{"formula": "Bi2TeSe", "sg": "P3m1", "xc": "r²SCAN+rVV10", "mean atomic volume [A^3/atom]": 32}
{"formula": "BiNaS2", "sg": "No. 166", "case": "(0001) biaxial strain, ε_∥ = +1.6%, ε_⊥ = 0", "xc": "PBE", "hole effective mass (harmonic mean over directions) [m_0]": 0.852, "strain energy per atom [meV atom⁻¹]": 3.836, "mean in-plane normal stress in the tension-positive convention [GPa]": 1.663}
{"formula": "rock-salt RbI", "sg": "No. 225", "xc": "r2SCAN", "computed band gap [eV]": 4.4, "experiment": "band gap 6.1 eV (rocksalt)"}
{"formula": "wurtzite BeO", "sg": "No. 186", "case": "(0001) biaxial strain, ε_∥ = +1%, ε_⊥ = 0", "xc": "r2SCAN", "strain energy per atom [meV atom⁻¹]": 2.415, "mean in-plane normal stress in the tension-positive convention [GPa]": 5.546}
{"formula": "CuSiSb2", "sg": "P4/mmm", "case": "at 6 GPa", "xc": "PBE", "mean atomic volume [A^3/atom]": 19}
{"formula": "TiMoTe4", "case": "sheet, +2% uniaxial strain along a shortest lattice vector", "xc": "PBEsol", "remark": "doubtful", "E_vac − E_F [eV]": 5.0}
{"formula": "GaBP2", "sg": "No. 115", "xc": "LDA", "formation energy from the elements [eV per atom]": -0.2}
{"formula": "CuAgO", "sg": "No. 67", "case": "+2.4% [001] uniaxial strain", "xc": "PBE", "mean atomic volume [A^3/atom]": 16}
{"formula": "ZrTiBa2O6", "sg": "No. 225", "xc": "PBEsol", "formation energy from the elements [eV per atom]": -3.3}
{"formula": "ThCr2Si2-type Pd2BaAs2", "xc": "vdW-DF", "density of electronic states g(E) within roughly 0.2 eV on either side of the Fermi level [states/eV per atom]": 0.485}
{"formula": "ordered Cd0.5Zn0.5Te", "sg": "No. 115", "xc": "PBEsol", "wavenumber of the lowest-lying optical phonon at the Brillouin zone centre (negative if imaginary) [cm-1]": 42.74}
{"formula": "Bi2O2Se", "sg": "No. 139", "case": "[001] axis strained by -4.5%, remaining dimensions unchanged", "xc": "revPBE", "computed band gap [eV]": 0.4}
{"formula": "HfTiSe4", "sg": "C2/m", "xc": "LDA", "density of electronic states g(E) within roughly 0.2 eV on either side of the Fermi level [states/eV per atom]": 0.208}
{"formula": "Al4B4N4As3P", "sg": "No. 187", "case": "+3% equibiaxial strain in (0001)", "xc": "r²SCAN+D3(BJ)-ATM", "remark": "without LO-TO splitting", "highest optical phonon frequency at Γ [cm-1]": 909}
{"formula": "SnZrS2Se2", "sg": "No. 156", "xc": "HSE06@PBE", "computed band gap [eV]": 0.9}
{"formula": "TaLu2PO8", "sg": "No. 8", "xc": "SevenNet-l3i5 (machine-learned potential)", "mean atomic volume [A^3/atom]": 11}
{"formula": "Bi2MgSe4", "case": "sheet", "xc": "HSE06@PBE", "EA [eV]": 4.0}
{"formula": "Sc2MgO4", "sg": "No. 139", "case": "lattice parameters set to MgY2O4 values", "xc": "r2SCAN", "conduction-band effective mass [m_0]": 0.90}
{"formula": "NbScO4", "sg": "No. 65", "xc": "AM05", "hole effective mass (harmonic mean over directions) [m_0]": 2.175}
{"formula": "Ag3AsO3", "sg": "No. 161", "case": "+2% equibiaxial strain in (0001)", "xc": "AM05", "conduction-band effective mass [m_0]": 1.46}
{"formula": "Ti3Co3Ge2Si", "sg": "P-6", "xc": "PBE", "formation energy from the elements [eV per atom]": -0.7}
{"formula": "Sc2GeSiO7", "sg": "No. 12", "case": "ordered C2/m structure with 100% unlike-atom pairs", "xc": "rigid-ion Morse (force field)", "bulk modulus [GPa]": 165}
{"formula": "AlTiP2", "sg": "No. 115", "xc": "TPSS", "net spin moment [Bohr magnetons per atom]": 0.2}
{"formula": "WInN2", "sg": "No. 194", "xc": "SevenNet-l3i5 (machine-learned potential)", "highest zone-center phonon frequency of the computed cell [cm-1]": 812.5}
{"formula": "ScPS4", "sg": "No. 82", "xc": "PBEsol", "mean atomic volume [A^3/atom]": 21}
{"formula": "ordered AlP0.5As0.5", "sg": "No. 160", "case": "+1.2% equibiaxial strain in (0001)", "xc": "WC", "mean atomic volume [A^3/atom]": 22}
{"formula": "tetragonal SiS2", "sg": "I-42d", "case": "+1.6% biaxial strain in the (001) plane", "xc": "WC", "strain energy per atom [meV atom⁻¹]": 0.450, "mean in-plane normal stress in the tension-positive convention [GPa]": 0.348}
{"formula": "Pd", "sg": "No. 225", "xc": "PBE", "density of electronic states g(E) within roughly 0.2 eV on either side of the Fermi level [states/eV per atom]": 2.240, "average v_F [10⁵ m/s]": 2.811, "Hill shear modulus [GPa]": 47.76, "isotropic Young's modulus in the Voigt–Reuss–Hill (VRH) scheme [GPa]": 131.1, "c11 [GPa]": 207.0, "c12 [GPa]": 153.6, "experiment": "shear modulus 43 GPa (polycrystal), Young's modulus 121 GPa (isotropic mean value), C11 224 GPa (single crystal, 298 K), C12 176 GPa (cubic, single crystal)"}
{"formula": "In2Te3", "case": "sheet, lattice parameters set to Sb2Te3 values", "xc": "PBEsol", "ionization potential (IP) [eV]": 4.8}
{"formula": "olivine-type Al2BeO4", "case": "+3.38% shear deformation between [001] and [100]", "xc": "SevenNet-0 (machine-learned potential)", "strain energy per atom [meV atom⁻¹]": 3.758, "shear stress [GPa]": 4.260}
{"formula": "B1 ScSe", "xc": "LDA", "mean atomic volume [A^3/atom]": 19, "experiment": "volume 20.09 Å³/atom (diffraction)"}
{"formula": "SnC7", "sg": "Cm", "xc": "LDA", "formation energy from the elements [eV per atom]": 0.8}